First-principles data

compound & space group & theory & V/N [Å^3/atom] & lab value \\
\hline
tetragonal SrHfO₃ & - & DFT-PBEsol & 13.4 & - \\
scandium tantalum lead germanide (ScTaPb₂Ge₂) & C2 & PET-OMAD-S (machine-learned potential) & 20.2 & - \\
hafnium zirconium oxide (HfZrO₄) & Pc & DFT-PBEsol & 11.1 & - \\
Zn₅S₂Se₂Te & Imm2 & DFT-PBEsol & 22.1 & - \\
lutetium niobium oxide (LuNbO₄) & P2/c & DFT-PBE & 11.9 & - \\
MgCdS2 & P4/mmm & DFT (LDA) & 18.1 & - \\
aluminum gallium oxide (Al₃GaO₆) & Cm & SevenNet-0 (machine-learned potential) & 10.0 & - \\
tin fluoride (SnF₂) & P4₁2₁2 & r²SCAN+rVV10 & 17.4 & SnF2 (P212121): volume = 18.11 Å³/atom (diffraction) \\
AlGa3As4 & Pm-3m & DFT-PBE & 19.4 & - \\
cinnabar HgTe & - & DFT-PBEsol & 30.0 & HgTe (F-43m): volume = 33.50 Å³/atom (diffraction) \\
WAl₅ intermetallic & P6₃22 & PET-OMat-S (machine-learned potential) & 15.4 & - \\
gallium aluminum arsenide (GaAl₄As₅) & Imm2 & PET-OMat-S (machine-learned potential) & 23.6 & - \\